Calculated properties

With AM05, we obtain for rock-salt YAs an average DOS within approximately ±0.2 eV of the Fermi level of 0.117 states/eV per atom, a Drude plasma energy ħω_p averaged over directions of 2.562 eV and a direction-averaged ρλ of 54.96 10⁻¹⁶ Ω m².

Calculations on low quartz (SiO2) (under 2 GPa) with PET-OMAD-S (machine-learned potential) yield a Tr(κL)/3 at 300 K of 8.280 W/mK, a κph(300 K) perpendicular to the c axis of 5.745 W/mK, a c-axis lattice thermal conductivity at 300 K of 13.35 W/mK and a mean κ_lat of the monoisotopic crystal at T = 300 K of 8.300 W/mK. Experimentally, SiO2 (P3121) at ambient pressure has a thermal conductivity of 6.2 W/(m K) (in the basal plane, 295 K, beam-offset frequency-domain thermoreflectance). Experimentally, SiO2 (quartz, P3121) at ambient pressure has a thermal conductivity of 7.7 W/(m K). Experimentally, SiO2 (α-quartz, P3121) at ambient pressure has a thermal conductivity of 8.8 W/(m K) (single crystal, along c, 350 K).

Calculations on antifluorite Na2Se (under 0.5 GPa) with PBEsol yield a bulk modulus of 28 GPa.

Calculations on hcp K (space group P6_3/mmc, No. 194) with PBE yield an average DOS within approximately ±0.2 eV of the Fermi level of 0.746 states/eV per atom and an average Fermi velocity of 7.901 10⁵ m/s.